First-principles data

At the r2SCAN+rVV10 level, CaCu2SnGeTe4 [P1] shows a magnetic moment per atom of 0.00 μB/atom.

According to HSE06, cubic strontium scandium vanadium oxide (Sr2ScVO6) [No. 225] has a calculated bandgap of 2.68 eV.

At the PBEsol level, trigonal calcium zirconium nitride (CaZr2N3) [No. 164] shows a modulus of rigidity (G) of 147 GPa and an E of 355 GPa.

In the lab, Ba2CuWO6 (I4/m) shows a volume of 13.37 Å³/atom (diffraction). At the r2SCAN+U level, tetragonal barium copper tungsten oxide (Ba2CuWO6) [No. 139] shows a cell volume per atom of 13.5 Å^3/atom.

According to Boltzmann equation in PET-MAD, on a structure that the potential relaxed and DFT didn't, TlCuO [I4/m] (temperature: 300) has a coherence fraction κC/κL at 300 K (MLIP, BTE) of 19.64 %, a four-phonon scattering fraction for heat-carrying phonons at 300 K (BTE, MLIP) of 31.3 %, a mean free path above which phonons carry half of the heat at 300 K (Boltzmann transport, machine-learned potential) of 9.4 nm, a lattice thermal conductivity along the a axis at 300 K from the Boltzmann transport equation with a machine learning interatomic potential of 0.67 W/(m·K), a MLIP-BTE κl ∥ b at 300 K of 0.67 W/(m·K) and a κph ∥ c (300 K, BTE, ML potential) of 0.80 W/(m·K).

According to rev-vdW-DF2, Sb2Te5 [P-3m1] has a cell volume per atom of 31.8 Å^3/atom.

According to a photodiode's simulation (drift-diffusion, with HSE06's gap and AMSET on r2SCAN's bands), tetragonal silver magnesium aluminum telluride (AgMg2AlTe4) [No. 82] (wavelength: 355, thickness: 2000, diameter: 80, bias: 5, gap: HSE06, bands: semilocal) has a photodetector bandwidth of 11.13 GHz, a QE (λ = 355 nm) of 100 %, a bandwidth-efficiency product (BEP) of 11.13 GHz and a J_sat of 610.4 A/cm².

According to HSE06, rhombohedral silicon monophosphide (SiP) [No. 167] (carriers: electrons) has a HSE06-calculated limited DOS effective mass of electrons of 1.22 mₑ.

Experiment gives InVO4 (phase not stated) a density of 4.61 g/cm³ (crystalline phase). According to r2SCAN+U, orthorhombic indium orthovanadate has a ρ of 4.69 g/cc and a decomposition energy (negative if stable) of -44 meV per atom.

According to HSE06, As2TeO8 [P41] has a calculated bandgap of 3.48 eV.

At the r2SCAN with the gap of G0W0@r2SCAN, with independent particles level, orthorhombic Zn7InCrSn3ON11 [No. 31] (gap: G0W0, wavelength: 193, period: 100, width: 30, height: 150) shows a n (film, λ = 193 nm) of 2.21 and a thin-film extinction coefficient (k) at λ = 193 nm of 1.15.

According to r2SCAN, hexagonal CaIr5 intermetallic [No. 191] has a largest atom-resolved magnetic moment of 0.16 μB, a μ_0M_s of 0.06 T and a magnitude of the spin polarisation P at the Fermi energy of 9 %.

According to r2SCAN, tetragonal Fe9Sn intermetallic [No. 83] has an enthalpy of formation of 0.05 eV atom⁻¹.

At the r2SCAN+rVV10 level, orthorhombic Lu2PoS2 [No. 71] shows a cell volume per atom of 28.6 Å^3/atom.

At the r2SCAN level, hexagonal ScAg3In2 intermetallic [No. 194] shows an enthalpy of formation of -0.20 eV atom⁻¹.

According to r2SCAN, cubic titanium nickel palladium oxide (Ti3NiPd2O) [No. 227] has a modulus of rigidity (G) of 78 GPa and an E of 208 GPa.

According to r2SCAN, Ba2Si5N8 [Pmn21] has a modulus of rigidity (G) of 109 GPa and an E of 270 GPa.

According to r2SCAN+rVV10, the (001) surface of Cs2DyAg3Te4 [Pnma] (remark: 4f levels left out) has an ionization potential (IP) of 4.02 eV.

At the r2SCAN level, a (112) slab of orthorhombic Ho2Al intermetallic [No. 62] shows a workfunction of 3.35 eV.

According to r2SCAN, Reuss's bound at 300 K, Lu4Zr3O12 [P-1] has a bulk modulus in the Reuss approximation at T = 300 K from the r2SCAN meta-GGA of 169.7 GPa.

According to r2SCAN, hexagonal cobalt monogermanide (CoGe) [No. 189] (spin-orbit: if heavy) has a ρ(300 K) for 8 nm × 8 nm wire (r2SCAN, SOC-corrected where applicable) of 4.1 μΩ cm.

According to r2SCAN, cubic PtSbP(210) surface [No. 198] has a surface energy σ of 1.35 J m-2.

According to r2SCAN+rVV10, orthorhombic ordered W0.5Mo0.5TeS(110) surface [No. 31] has a surface energy σ of 0.62 J m-2.

According to Boltzmann equation in r2SCAN+U, MgMnF4 [Cmmm] (temperature: 300) (remark: without scattering by spins) has a mean phonon thermal conductivity κph at 300 K calculated using r2SCAN with a Hubbard U correction of 10.1 W/(m·K), a smallest principal value of the lattice thermal conductivity tensor at 300 K from the Boltzmann transport equation with r²SCAN+U of 7.62 W/(m·K) and a lattice thermal conductivity anisotropy κ_max/κ_min at 300 K (r2SCAN+U, BTE) of 1.74.

At the r2SCAN level, HfTi2TaN4 [P63/mmc] shows a cell volume per atom of 10.3 Å^3/atom.

At the r2SCAN level, the (110) surface of Suzuki-type Li6MgBr8 [Fm-3m] shows a surface energy σ of 0.26 J m-2.

According to r2SCAN, a (102) slab of tetragonal Mn3Ni2Zn intermetallic [No. 123] has a workfunction of 4.20 eV.

At the HSE06 level, rhombohedral Cu6Cd3Sb4S12 [No. 146] shows a calculated direct band gap of 1.57 eV, a ρ of 4.78 g/cc and a decomposition energy (negative if stable) of 8 meV per atom.

According to r2SCAN, a (112) slab of tetragonal tantalum tungsten boride (TaW2B) [No. 141] has a surface energy σ of 3.44 J m-2.

According to r2SCAN, orthorhombic DyPtAl intermetallic [No. 62] has a bulk modulus K of 124 GPa.

At the r2SCAN level, rhombohedral potassium sodium tungsten oxide (K6Na6WO6) [No. 148] shows a cell volume per atom of 25.1 Å^3/atom.

At the r2SCAN+rVV10 level, a (11-26) slab of rhombohedral sodium cobalt gallium oxide (Na4CoGa3O8) [No. 166] (NSP calculation) shows a surface energy σ of 1.60 J m-2.